Formula	Symmetry	System	Theory	Remark	Result	experiment
trigonal YbRh₆P₄	P3, no. 143	-	r²SCAN	-	lattice constant a 6.983 Å; lattice constant c 3.695 Å	a = 6.971, c = 3.673 Å (single crystal, single-crystal X-ray diffraction)
MnFe4B2P	Fmmm	Se substituting for P, 1 in 4	r²SCAN	doubtful	substitution energy 2.1 eV	-
Ag7AuGe2Sb	Cm	-	HSE	-	volume 18 Å³/atom	-
Cs2HgClBr3	Immm	neutral Hg interstitial, 35-atom cell	HSE	-	theoretical widest gap near the Fermi level 1.891 eV; theoretical gap between filled and empty levels 1.891 eV	-
tetragonal V₅Mo₃(110) slab	P4/mmm, no. 123	10.7 Å slab	r²SCAN+rVV10	-	surface energy 3.0 J/m2	-
trigonal HfPd₂P₂	P-3m1, no. 164	-	PET-MAD-S 1.6 (machine-learned potential)	-	bulk modulus 150 GPa	-
ZrSb	Cmcm	neutral H interstitial, 36-atom cell, Sb-rich	SOGGA	doubtful: it includes the strain energy of another functional's geometry	formation energy -1.2 eV	-
triclinic Fe₂Sb₂SeS	P-1, no. 2	-	MACE-MPA-0 (machine-learned potential)	-	formation energy -0.3 eV/atom	-
tetragonal LiAg₂PSe₄	I-42m, no. 121	-	M06-SX	-	median energy of the optical transitions 5.887 eV	-
monoclinic HgTeSe₂	C2/m, no. 12	isolated sheet, 2-layer-thick film	TPSS	-	ionization potential 4.9 eV	-
BaGa4	I4/mmm	-	r²SCAN+SOC	-	density of states within about 0.2 eV of the Fermi level 0.241 states/eV per atom	-
monoclinic ordered InP₀.₅Sb₀.₅	C2, no. 5	-	r²SCAN+D3(BJ)-ATM+SOC	-	theoretical band gap 0.2 eV	-
tetragonal CaLaSe₂	P4/mmm, no. 123	Ca_La⁰, 32-atom supercell, elemental reference states	GGA-PBEsol	-	formation energy -0.1 eV	-
La2Ag3CuSn4	P-4m2	neutral Sn vacancy (site 2 of 3), 30-atom cell	r²SCAN	-	density of states within about 0.4 eV of the Fermi level 0.407 states/eV per atom	-
Fe2Co2Ni	R3m	(11-20) surface, 3.7 Å film	PBEsol+DMFT	-	largest lasting moment of a d shell in the paramagnet 2.726 μB; largest instantaneous moment of a d shell 2.887 μB	-
SrIn₂Bi	-	(100)-oriented slab, film thickness ~10 Å, plane indexed on the ordered lattice, Ga replacing the outermost In atoms	TM	-	density of states within about 0.2 eV of the Fermi level 0.366 states/eV per atom	-